{"formula": "CdTe (cadmium(II) telluride)", "case": "slab model of the (110) surface, thickness t ≈ 9 Å", "xc": "GGA-PBEsol", "VBM depth below vacuum [eV]": 5.3}
{"formula": "Sb2S3 (diantimony trisulfide)", "sg": "Pnma, #62", "case": "free-standing 2D crystal, 2 layers thick", "xc": "HSE06@PBE", "VBM depth below vacuum [eV]": 5.7}
{"formula": "(010)-oriented Al1 Ga2 N3 surface", "sg": "Imm2, #44", "case": "film thickness 14.2 Å", "xc": "PBE+D3(BJ)", "VBM depth below vacuum [eV]": 5.9}
{"formula": "(010)-oriented ordered Cd0.75Zn0.25Se surface", "sg": "Cm, #8", "case": "film thickness 6.3 Å", "xc": "GGA-PBEsol", "VBM depth below vacuum [eV]": 5.8}
{"formula": "Bi1 S3 Sb3 Te3", "sg": "Cm, #8", "case": "free-standing 2D crystal, 2 layers thick", "xc": "PBE+D3(BJ)", "remark": "doubtful", "VBM depth below vacuum [eV]": 5.8}
{"formula": "(11-20)-oriented C2 Ga1 Ta1 surface", "sg": "R3m, #160", "case": "film thickness 6.9 Å", "xc": "PBE0@PBE", "VBM depth below vacuum [eV]": 5.0}
{"formula": "S1 Sb6 Se2 Te6", "sg": "Cm, #8", "case": "free-standing 2D crystal, 1L", "xc": "PBE+D3(BJ)", "remark": "doubtful", "VBM depth below vacuum [eV]": 4.9}
{"formula": "S1 Se1 Sn1", "sg": "P3m1, #156", "case": "free-standing 2D crystal, 4 layers thick", "xc": "LDA", "remark": "doubtful", "VBM depth below vacuum [eV]": 6.4}
{"formula": "ordered Sn0.5Ge0.5Se", "case": "free-standing 2D crystal", "xc": "PBE+rVV10L", "remark": "doubtful", "VBM depth below vacuum [eV]": 4.8}
{"formula": "(010)-oriented Ge1 O4 Zr1 surface", "sg": "Cmmm, #65", "case": "film thickness 13.4 Å", "xc": "HSE06@PBE", "VBM depth below vacuum [eV]": 8.7}
{"formula": "epsilon-InSe", "sg": "P-6m2", "case": "sheet, 2 layers", "xc": "HSE06@PBE", "VBM depth below vacuum [eV]": 6.0}
{"formula": "(11-20)-oriented Mg1 S1 Sn1 Te1 surface", "sg": "R3m, #160", "case": "film thickness 10.1 Å", "xc": "LDA", "VBM depth below vacuum [eV]": 4.7}
{"formula": "(11-20)-oriented Cd1 Hg1 S3 Zn1 surface", "sg": "P3m1, #156", "case": "film thickness 8.0 Å", "xc": "GGA-PBE", "VBM depth below vacuum [eV]": 5.9}
{"formula": "In2Si2O7", "sg": "C2/m", "case": "(110) surface, 15.6 Å film", "xc": "rVV10", "VBM depth below vacuum [eV]": 7.4}
{"formula": "(110)-oriented zinc-blende aluminum monophosphide surface", "sg": "F-43m, #216", "case": "film thickness 9.6 Å", "xc": "PBE+D3", "VBM depth below vacuum [eV]": 5.5}
{"formula": "(11-20)-oriented Cl1 I2 Na3 surface", "sg": "P-3m1, #164", "case": "film thickness 8.8 Å", "xc": "rVV10", "VBM depth below vacuum [eV]": 5.9}
{"formula": "(11-20)-oriented ordered In0.2Al0.8P0.4As0.6 surface", "sg": "R3m, #160", "case": "film thickness 6.0 Å", "xc": "GGA-PBEsol", "VBM depth below vacuum [eV]": 5.4}
{"formula": "ZnSe (zinc monoselenide)", "case": "(110) surface, film thickness 6.1 Å", "xc": "GGA-PBEsol", "VBM depth below vacuum [eV]": 5.7, "lab value": "ionisation energy 6.82 eV ((110) face)"}
{"formula": "MgCd3S2Te2", "sg": "R3m", "case": "(11-20) surface, 8.7 Å film", "xc": "GGA-PBEsol", "VBM depth below vacuum [eV]": 5.6}
{"formula": "(100)-oriented Br1 Cl5 Cs2 Sn1 surface", "sg": "I4mm, #107", "case": "film thickness 3.7 Å", "xc": "r²SCAN", "VBM depth below vacuum [eV]": 7.1}
{"formula": "InSb (indium monoantimonide)", "case": "slab model of the (110) surface, approximately 14 Å thick, with P on the outermost Sb sites", "xc": "PBEsol+D3(BJ)", "VBM depth below vacuum [eV]": 4.6}
{"formula": "(010)-oriented marcasite-type ruthenium diarsenide surface", "case": "film thickness 15.4 Å", "xc": "r²SCAN", "VBM depth below vacuum [eV]": 5.2}
{"formula": "(001)-oriented β-stannous telluride surface", "case": "film thickness 15.7 Å", "xc": "GGA-PBEsol", "VBM depth below vacuum [eV]": 4.1}
{"formula": "Zn2SSe", "sg": "R3m", "case": "(11-20) surface, 7.8 Å film", "xc": "LDA", "VBM depth below vacuum [eV]": 5.9}
{"formula": "ordered W0.5Mo0.5O3", "sg": "Pmn21, #31", "case": "free-standing 2D crystal, 1L", "xc": "HSE06@PBE", "remark": "doubtful", "VBM depth below vacuum [eV]": 9.9}
{"formula": "(001)-oriented B1 magnesium monosulfide surface", "case": "film thickness 7.8 Å", "xc": "r²SCAN", "VBM depth below vacuum [eV]": 5.8}
{"formula": "tolbachite (copper dichloride)", "case": "free-standing 2D crystal, 3 layers thick", "xc": "PBE+D3(BJ)", "VBM depth below vacuum [eV]": 6.6}
{"formula": "(11-20)-oriented Cd1 Se1 Sn1 Te1 surface", "sg": "R3m, #160", "case": "film thickness 8.7 Å", "xc": "GGA-PBE", "VBM depth below vacuum [eV]": 4.7}
{"formula": "AgCuS (copper silver sulfide)", "sg": "Cmcm, #63", "case": "(010) surface, film thickness 3.4 Å", "xc": "LAK", "VBM depth below vacuum [eV]": 5.3}
{"formula": "(100)-oriented ordered AgI0.5Br0.5 surface", "sg": "P4/nmm, #129", "case": "film thickness 4.3 Å", "xc": "PBE+D3(BJ)", "VBM depth below vacuum [eV]": 5.7}
{"formula": "chalcopyrite CdGeAs2", "sg": "I-42d", "case": "(110) surface, 4.2 Å film", "xc": "PW91", "VBM depth below vacuum [eV]": 5.3}
{"formula": "α-KHF2", "sg": "I4/mcm", "case": "(100) surface, 8.4 Å film", "xc": "r²SCAN", "VBM depth below vacuum [eV]": 8.6}